Computed values

Q: What does PBEsol give for ordered SrAuAs$_{0.75}$P$_{0.25}$ (No. 44)?
A: The transverse wave speed c$_{T}$ in a polycrystalline solid is 1.676 km s⁻¹ and the Θ$_{D}$ (elastic) is 190.6 K.

Task: estimate the LDA result for PbP$_{2}$Te$_{4}$ (No. 166) (remark: without LO-TO splitting).
Answer: highest-frequency Γ mode without LO–TO splitting 269 cm^-1

Q: What does LDA give for HgZr$_{5}$ (No. 123)?
A: The E$_{f}$ is -0.1 eV atom⁻¹.

Task: estimate the r2SCAN result for NbBiO$_{4}$ (No. 15) ((001)-plane biaxial strain: +2%, cell clamped out of plane).
Answer: E$_{strained}$ − E$_{unstrained}$ 8.526 meV atom⁻¹ and avg. in-plane stress (+ = tension) 4.828 GPa

Task: estimate the r2SCAN result for Ir$_{10}$CrTa (No. 12).
Answer: E$_{f}$ -0.3 eV atom⁻¹

Task: estimate the HSE06 result for In$_{7}$NAs$_{6}$ (No. 160) (keeping the In$_{7}$NP$_{6}$ lattice).
Answer: mean density of states in a window of roughly ±0.4 eV centred on E$_{F}$ 0.043 states/eV per atom

Q: What does MACE-MPA-0 (machine-learned potential) give for AlGaTlP$_{3}$ (No. 156)?
A: The G$_{Hill}$ is 29.45 GPa, the E$_{Hill}$ is 78.43 GPa, the single-crystal elastic constant C11 is 122.4 GPa, the single-crystal elastic constant C12 is 54.45 GPa, the single-crystal elastic constant C13 is 49.37 GPa and the single-crystal elastic constant C33 is 148.4 GPa.

Q: What does HSE06 give for Cr$_{3}$N$_{2}$ (No. 166) (remark: without LO-TO splitting)?
A: The highest-frequency Γ mode without LO–TO splitting is 671 cm^-1.

Q: What does PET-OMat-S (machine-learned potential) give for Al$_{4}$NiPt$_{2}$Rh (No. 65)?
A: The G$_{Hill}$ is 51.28 GPa, the E$_{Hill}$ is 140.3 GPa, the Voigt-Reuss-Hill Poisson ratio ν$_{VRH}$ is 0.368, the isotropic aggregate V$_{P}$ is 4.962 km s⁻¹, the transverse wave speed c$_{T}$ in a polycrystalline solid is 2.269 km s⁻¹ and the Θ$_{D}$ (elastic) is 317.8 K.

Q: What does RS-DDH give for InTlFr$_{2}$Cl$_{6}$ (No. 225)?
A: The computed band gap is 4.5 eV.

Q: What does MACE-MPA-0 (machine-learned potential) give for In$_{2}$CuPtTi$_{2}$ (No. 187)?
A: The bulk elastic modulus is 112 GPa.

Task: estimate the HSE06 result for In7Sn2 (P-31m) (+0.8% biaxial strain in the (11-20) plane).
Answer: E$_{strained}$ − E$_{unstrained}$ 0.626 meV atom⁻¹ and avg. in-plane stress (+ = tension) 0.568 GPa

Task: estimate the PBEsol result for Ni$_{2}$Co$_{4}$ScLaC$_{2}$ (No. 139).
Answer: mean density of states in a window of roughly ±0.4 eV centred on E$_{F}$ 0.698 states/eV per atom, G$_{Hill}$ 32.90 GPa, E$_{Hill}$ 93.58 GPa, maximum zone-centre phonon frequency ω$_{max}$ of the modelled cell 664.5 cm^-1 and Voigt-Reuss-Hill Poisson ratio ν$_{VRH}$ 0.422

Task: estimate the rVV10 result for Al2Ga2TeSSe4 (Pm).
Answer: bulk elastic modulus 38 GPa

Q: What does HSE06 give for Ca$_{5}$SrTe$_{6}$ (No. 12)?
A: The lowest optical-branch frequency at the BZ center (negative for an imaginary mode) is 70.77 cm^-1.

Task: estimate the r2SCAN result for TiNb$_{2}$Mg (No. 123) (keeping the MgZr$_{2}$Ti lattice).
Answer: ⟨d$_{NN}$⟩ 2.997 Å and mean distance d$_{avg}$ of the 12 nearest atoms from the Nb site 3.136 Å

Task: estimate the r2SCAN result for Al$_{3}$NiTa$_{2}$ (No. 194).
Answer: mean density of states in a window of roughly ±0.4 eV centred on E$_{F}$ 0.415 states/eV per atom

Task: estimate the PBEsol result for InHfF5 (Imm2).
Answer: mean atomic volume 21 Å^3/atom

Q: What does HSE06 give for RuV$_{5}$Si$_{2}$ (No. 115)?
A: The lowest optical-branch frequency at the BZ center (negative for an imaginary mode) is 205.8 cm^-1.

Task: estimate the r2SCAN result for Ga2Al3As5 (Cm) (at 2 GPa).
Answer: mean atomic volume 22 Å^3/atom

Task: estimate the MACE-MPA-0 (machine-learned potential) result for TaWCo6 (P4/mmm).
Answer: G$_{Hill}$ 132.8 GPa, E$_{Hill}$ 337.1 GPa, single-crystal elastic constant C11 382.5 GPa, single-crystal elastic constant C12 176.4 GPa, single-crystal elastic constant C13 177.4 GPa and single-crystal elastic constant C33 368.1 GPa

Q: What does LDA give for In2AlGaP3As (Cm)?
A: The mean atomic volume is 23 Å^3/atom.

Task: estimate the WC result for VRu3 (Pm-3m).
Answer: mean density of states in a window of roughly ±0.2 eV centred on E$_{F}$ 1.182 states/eV per atom and mean Fermi speed 4.395 10⁵ m/s

Task: estimate the LDA result for RbLuSe2 (R-3m).
Answer: mean atomic volume 27 Å^3/atom
Experiment gives it a volume of 29.06 Å³/atom (153 K, diffraction).

Q: What does HSE06 give for ZrSnO4 (C2/c)?
A: The computed E$_{g}$^dir is 5.173 eV.

Task: estimate the AM05 result for PbO$_{2}$ (No. 12).
Answer: mean density of states in a window of roughly ±0.2 eV centred on E$_{F}$ 0.116 states/eV per atom

Q: What does HSE06 give for Ir$_{9}$CdMg$_{2}$ (No. 44)?
A: The mean atomic volume is 14 Å^3/atom.

Q: What does WC give for CuSrAsF (No. 129) (+3.38% [100]/[001] shear strain)?
A: The mean density of states in a window of roughly ±0.2 eV centred on E$_{F}$ is 0.384 states/eV per atom.

Q: What does PBEsol give for Ga$_{3}$Ca$_{4}$LiN$_{6}$ (No. 229) (remark: without LO-TO splitting)?
A: The highest-frequency Γ mode without LO–TO splitting is 946 cm^-1.

Task: estimate the rigid-ion Morse (force field) result for TiMg$_{6}$O$_{8}$ (No. 225) (+1.5% uniaxial strain parallel to [001]).
Answer: mean atomic volume 10 Å^3/atom

Task: estimate the HSE06 result for WC-type RuB (under biaxial strain of +2.4% in the (11-20) plane).
Answer: mean density of states in a window of roughly ±0.2 eV centred on E$_{F}$ 0.209 states/eV per atom, mean Fermi speed 8.469 10⁵ m/s, E$_{strained}$ − E$_{unstrained}$ 25.92 meV atom⁻¹ and avg. in-plane stress (+ = tension) 17.03 GPa

Q: What does vdW-DF-cx give for AlZn$_{2}$Au$_{4}$ (No. 139) (remark: doubtful: it relaxed to a cell whose proportions differ from the given one's by over 8%)?
A: The mean density of states in a window of roughly ±0.2 eV centred on E$_{F}$ is 0.295 states/eV per atom.